DFT results

compound, space group, case, experiment, method, volume [Å³/atom]
TaV2N, C2/m, -, -, r2SCAN meta-GGA, 12.3
tetragonal strontium trisulfide (SrS3), No. 113, -, -, optB88-vdW, 22.5
GaSb3SeTe5, Pm, -, -, r2SCAN+D3(BJ), 30.7
tetragonal LiBSnO4, No. 82, -, -, HSE06 hybrid DFT, 11.1
tetragonal RhMo2Nb2Ta, No. 107, P = 12 GPa, -, r2SCAN+SOC, 15.7
rhombohedral LaAuO2, No. 166, -, -, PET-OMAD-S (machine-learned potential), 18.9
tetragonal Ni2Ir2GeSi, No. 99, -, -, MACE-MPA-0 (machine-learned potential), 12.8
trigonal SnTiZrSe6, No. 156, -, -, HSE06+D3(BJ), 22.9
tetragonal MoKCs2BrF5, No. 107, ε_biax = +1.5% in the (001) plane, -, GAM, 25.4
trigonal AlGaSeS, No. 156, ε_biax = -3% in the (0001) plane, -, PET-OMAD-S+D3(BJ) (machine-learned potential), 20.6
monoclinic AlYLi2Se2S2, No. 5, -, -, MACE-MPA-0 (machine-learned potential), 24.4
rhombohedral BeCd4Te5, No. 160, -, -, HSE06 hybrid DFT, 32.7
Sr3YO, Pm-3m, -, -, DFT-LDA, 28.6
tetragonal GaInTe5, No. 82, -, -, DFT-LDA, 30.4
Nb2Ag, I4/mcm, -, -, r2SCAN meta-GGA, 18.2
rhombohedral AuLiH2, No. 166, -3% [0001] uniaxial strain, -, WC, 10.2
hexagonal SnSc4B2Se, No. 187, -, -, DFT (PBEsol), 18.1
orthorhombic AgPdO2, No. 47, ε_biax = +1% in the (001) plane, -, BEEF-vdW, 14.6
NbNiRhAl3, I4/mmm, -, -, r2SCAN+rVV10, 13.8
monoclinic lithium platinate (Li2PtO3), No. 12, P = 5 GPa, -, DFT (PBEsol), 8.9
cubic niobium metal (Nb), No. 229, -0.75% [001] uniaxial strain, unstrained Nb (Im-3m): volume = 18.07 Å³/atom (diffraction), MEAM (force field), 18.0
PdAuNi2Sn8, I4/mmm, -, -, r2SCAN meta-GGA, 22.0
trigonal GaIn2N3, No. 156, -, -, r2SCAN meta-GGA, 14.2
hexagonal Pt3Sb, No. 194, -, -, r2SCAN+D3(BJ)+SOC, 16.5